Simulation summary

Task: estimate the rev-vdW-DF2 result for WMo3Te8 (space group Pmm2).
Answer: volume 25.4 Å³/atom

Q: What does r2SCAN+rVV10 give for O₅Ta₂ (space group P2₁/m) (remark: doubtful: it relaxed to a cell whose proportions differ from the given one's by over 8%)?
A: The volume is 11.5 Å³/atom.
In experiments on O5Ta2 (Pmmm), the volume is 12.73 Å³/atom (diffraction).

Q: What does MACE-MPA-0 (machine-learned potential) give for Al₂BaO₆Sn (space group P4/mmm)?
A: The volume is 11.3 Å³/atom.

Q: What does DFT (PBE) give for Al₄P₃Sb (space group R3m)?
A: The volume is 23.2 Å³/atom.

Q: What does DFT (PBEsol) give for AgCuNi₄Sn₂ (space group R3̄m) (+1.5% uniaxial strain along [0001])?
A: The volume is 13.6 Å³/atom.

Task: estimate the PET-OMAD-S (machine-learned potential) result for BiIO₂Sr (space group Cmcm) (-1.5% uniaxial strain along [100]).
Answer: volume 22.3 Å³/atom
Experimentally, unstrained BiIO2Sr (Cmcm) has a volume of 22.80 Å³/atom (diffraction).

Q: What does AM05 give for cubic HgTe?
A: The volume is 35.0 Å³/atom.
In experiments on HgTe (F-43m), the volume is 34.01 Å³/atom (diffraction).

Task: estimate the vdW-DF-cx result for O₂Sn (space group P4₂/nmc).
Answer: volume 11.7 Å³/atom
Experiment gives O2Sn (P42/mnm) a volume of 11.91 Å³/atom (diffraction).

Task: estimate the DFT-LDA result for 6H-SZn (space group P6₃mc).
Answer: volume 18.5 Å³/atom
Measurements on SZn (10-layer polytype, P63mc) find a volume of 19.76 Å³/atom (diffraction).

Task: estimate the MACE-MPA-0+D3(BJ) (machine-learned potential) result for α-O₃Sb₂.
Answer: volume 17.6 Å³/atom
When O3Sb2 (Fd-3m) is measured, the volume is 17.34 Å³/atom (diffraction).

Q: What does DFT-LDA give for CuH₂InO₂ (space group C2)?
A: The volume is 10.8 Å³/atom.

Task: estimate the DFT-LDA result for CsCl-type CoSi (space group Pm3̄m) (+3.6% biaxial strain in the (111) plane).
Answer: volume 10.6 Å³/atom

Task: estimate the r2SCAN meta-GGA result for Bi₃LaO₈ (space group Cm).
Answer: volume 14.9 Å³/atom

Task: estimate the DFT (PBE) result for Nb₂Se₅ (space group C2/m).
Answer: volume 35.4 Å³/atom

Q: What does r2SCAN meta-GGA give for AuBe (space group Pm3̄m)?
A: The volume is 12.8 Å³/atom.
Experimentally, AuBe (P213) has a volume of 12.71 Å³/atom (diffraction).

Q: What does DFT (PBEsol) give for C₃Si₆Sn (space group Cm)?
A: The volume is 13.7 Å³/atom.